Calculated properties

Experiment gives MoB (Cmcm) a melting point of 2550 °C (β).
Task: estimate the r2SCAN result for beta-MoB (Cmcm).
Answer: density of states within about 0.2 eV of the Fermi level 0.419 states/eV per atom, mean Fermi velocity 6.090 10⁵ m/s and melting point 2709 K

Q: What does PBE give for trigonal C3 N5 Nb6 Zr2 (P3m1, No. 156) (+1.5% (0001) biaxial strain)?
A: The volume is 11.9 Å³ per atom.

Q: What does MACE-MPA-0 (machine-learned potential) give for triclinic Ge3 N8 Si1 Zn4 (P1, No. 1)?
A: The energy of formation is -0.33 eV per atom.

Measurements on BiSBr (Pnma) find a smallest direct gap of 2.25 eV (nanostructure, optical absorption).
Task: estimate the HSE06@PBE result for demicheleite-(Br) (BiSBr) (biaxially strained by +3% in the (100) plane, cell otherwise fixed).
Answer: computed smallest direct gap 2.696 eV

Task: estimate the PBE result for LaCr4Al8 (I4/mmm).
Answer: net moment 0.00 μB per atom

Q: What does PBEsol give for tetrataenite (NiFe)?
A: The bulk modulus is 205 GPa.

Task: estimate the rev-vdW-DF2 result for rhombohedral Bi1 Ge1 S4 Sb1 (R3m, No. 160).
Answer: energy of formation -0.36 eV per atom

Task: estimate the PBE result for cubic Al7 Pd3 (Im3̄m, No. 229) (remark: doubtful: it includes the strain energy of another functional's geometry).
Answer: energy of formation -0.53 eV per atom

Task: estimate the r2SCAN result for orthorhombic O2 Pb1 Sr1 (Pma2, No. 28) (in the BaPbO₂ lattice).
Answer: computed band gap 2.02 eV

Q: What does TPSS give for rhombohedral C1 Mo2 N3 Ti2 (R3m, No. 160) (remark: doubtful: it includes the strain energy of another functional's geometry)?
A: The energy of formation is -0.89 eV per atom.

Q: What does PBE give for a freestanding sheet of Nb1 S4 V1?
A: The energy of formation is -0.97 eV per atom.

Task: estimate the SevenNet-l3i5 (machine-learned potential) result for cubic Ge3 Sb4 (I4̄3d, No. 220).
Answer: energy of formation 0.21 eV per atom

Q: What does r2SCAN give for monoclinic La1 Lu1 O8 Ta2 (P2, No. 3)?
A: The mean distance from the La site to its 8 nearest neighbours is 2.480 Å.

Task: estimate the LDA result for orthorhombic Ge7 Si5 Sn2 (Imm2, No. 44) (ordered, space group Imm2, 48% unlike pairs) (remark: doubtful: it includes the strain energy of another functional's geometry).
Answer: energy relative to the Imm2 order with 29% unlike pairs -5.777 meV/atom

Task: estimate the PBEsol result for a freestanding sheet of Cl2 I1 In2 P1.
Answer: electron affinity 5.10 eV

Task: estimate the PBE+D2 result for tetragonal Fe1 Mn1 Ti2 (P4/mmm, No. 123) (+2.25% (001) biaxial strain).
Answer: computed band gap 0.00 eV

Q: What does PBEsol give for PbCdSeTe (R3m) (remark: without LO-TO splitting)?
A: The top optical phonon is 131 cm⁻¹.

Measurements on O4 Ta1 Y1 (M' monoclinic, P2/c) find a formation enthalpy of -2067 kJ/mol (powder, 298 K, oxide melt solution calorimetry with literature oxide enthalpies).
Q: What does PBEsol give for monoclinic O4 Ta1 Y1 (C2/m, No. 12)?
A: The energy of formation is -3.29 eV per atom.

Task: estimate the PBE result for orthorhombic ordered Hf₀.₂₅Zr₀.₇₅O₂ (Pmmm, No. 47) (pressure: 9 GPa).
Answer: computed band gap 3.45 eV

Task: estimate the SCAN result for tetragonal La1 Mo1 N3 (P4mm, No. 99).
Answer: computed band gap 0.00 eV

Q: What does r2SCAN give for hexagonal Cl3 In2 Mn2 N3 (P6̄m2, No. 187)?
A: The computed band gap is 0.00 eV.

Task: estimate the PET-MAD-S 1.6 (machine-learned potential) result for tetragonal As1 Pd3 (I4̄, No. 82) (-2% (001) biaxial strain).
Answer: volume 15.2 Å³ per atom

Q: What does PBE give for Ta2NbAsO10 (Pm) (at 20 GPa)?
A: The longest distance from Nb to its first shell of neighbours is 2.192 Å and the change in volume is -9.297 %.

Experimentally, unstrained C (diamond, Fd-3m) has a band gap of 5.5 eV.
Task: estimate the GW (G0W0 from PBE) result for diamond (C) (+0.5% (001) biaxial strain).
Answer: computed band gap 5.40 eV

Task: estimate the r2SCAN result for monoclinic Hf1 Si4 V3 (Pm, No. 6).
Answer: density of states within about 0.2 eV of the Fermi level 0.665 states/eV per atom

Measurements on unstrained H5 K3 Zn1 (I4/mcm) find a = 7.582, c = 11.167 Å (diffraction).
Q: What does PBEsol give for tetragonal H5 K3 Zn1 (I4/mcm, No. 140) (+1.5% (100) biaxial strain)?
A: The lattice constant c is 11.16 Å, the density is 2.061 g/cm³, the mean distance to the nearest neighbour is 2.124 Å, the shortest distance from Zn to its first shell of neighbours is 1.647 Å, the longest distance from Zn to its first shell of neighbours is 1.647 Å and the strain normal to the (100) plane is -1.055 %.

Q: What does PBEsol give for cubic Ag1 Ni1 (Pm3̄m, No. 221)?
A: The net moment is 0.09 μB per atom.

Task: estimate the rev-vdW-DF2 result for tetradymite-type Sb2SeTe2 (R-3m) (+2.25% biaxial strain in the (0001) plane).
Answer: energy relative to the unstrained cell 6.864 meV/atom and mean in-plane stress, positive in tension 1.486 GPa

Q: What does rev-vdW-DF2 give for tetragonal As1 F5 (I4/m, No. 87) (-0.5% (001) biaxial strain)?
A: The lattice constant c is 3.876 Å, the density is 3.541 g/cm³, the longest distance from F to its first shell of neighbours is 1.938 Å and the strain normal to the (001) plane is 0.035 %.

Q: What does PBE give for orthorhombic C4 Ti2 V1 Zr1 (Pmmm, No. 47)?
A: The volume is 10.6 Å³ per atom.

Task: estimate the PET-OMAD-S+D3(BJ) (machine-learned potential) result for rhombohedral Br2 N2 V1 Y1 (R3m, No. 160).
Answer: lowest optical phonon at the zone centre (negative if imaginary) 79.15 cm⁻¹

Experiment gives unstrained Mo1 N1 Ta1 (P4/nmm) a volume of 12.34 Å³/atom (diffraction).
Task: estimate the PBE result for tetragonal Mo1 N1 Ta1 (P4/nmm, No. 129) (-1.5% (110) biaxial strain).
Answer: volume 12.1 Å³ per atom